{"compound": "TiS2", "space_group": "P63mc", "system": "+0.8% biaxial strain in the (0001) plane", "method": "HSE12", "calculated E_gap [eV]": 1.1, "expt.": "unstrained TiS2 (C6, P-3m1): optical gap 0.7 eV (298 K, Ti1+xS2, x near 0)"}
{"compound": "VGe2", "space_group": "I4/mmm", "method": "rSCAN", "volume [A^3/atom]": 14}
{"compound": "CrMo2Fe6Si3", "space_group": "Immm", "method": "DFT (LDA)", "remark": "doubtful: it includes the strain energy of another functional's geometry", "formation enthalpy [eV/atom]": -0.3}
{"compound": "MoSiSb", "space_group": "P4/nmm", "method": "DFT (LDA)", "volume [A^3/atom]": 17}
{"compound": "CoSi", "space_group": "Immm", "system": "using the RuSi cell parameters", "method": "DFT-r2SCAN", "calculated E_gap [eV]": 0.0}
{"compound": "Si3C", "space_group": "P-4m2", "system": "-0.8% isotropic strain within the (001) plane", "method": "DFT-PBEsol", "unit-cell parameter a [Å]": 3.381, "unit-cell edge length c [Å]": 5.042, "density [g/cc]": 2.773, "mean NN distance [Å]": 2.042, "min. Si–1NN distance [Å]": 1.965, "longest Si bond length in the first coordination shell [Å]": 2.273}
{"compound": "Cs2HfBr2I4", "space_group": "C2/m", "system": "using the Tl2HfBr2I4 cell parameters", "method": "AM05", "calculated E_gap [eV]": 2.1}
{"compound": "ScNb2Mo", "space_group": "Immm", "method": "DFT-PBEsol", "lowest ω_opt(Γ) (< 0 if imaginary) [1/cm]": 126.2, "electron-phonon coupling strength λ": 1.191, "electron mean free path λ (300 K) [nm]": 1.888}
{"compound": "thortveitite-type Zn2P2O7", "method": "DFT-r2SCAN", "highest Γ-point phonon frequency of the simulation cell [1/cm]": 1121}
{"compound": "SrAc2S2H4", "space_group": "I4/mmm", "method": "SevenNet-0 (machine-learned potential)", "bulk modulus K [GPa]": 64}
{"compound": "MgSc2In", "space_group": "Pmmm", "method": "DFT-HSE06", "remark": "doubtful", "average electron speed at the Fermi level [10⁵ m/s]": 4.002}
{"compound": "Cu3AsS4", "space_group": "P-43m", "system": "under 0.5 GPa pressure", "method": "DFT (LDA)", "volume [A^3/atom]": 18, "expt.": "Cu3AsS4 (Pmn21) at ambient pressure: volume 18.37 Å³/atom (diffraction)"}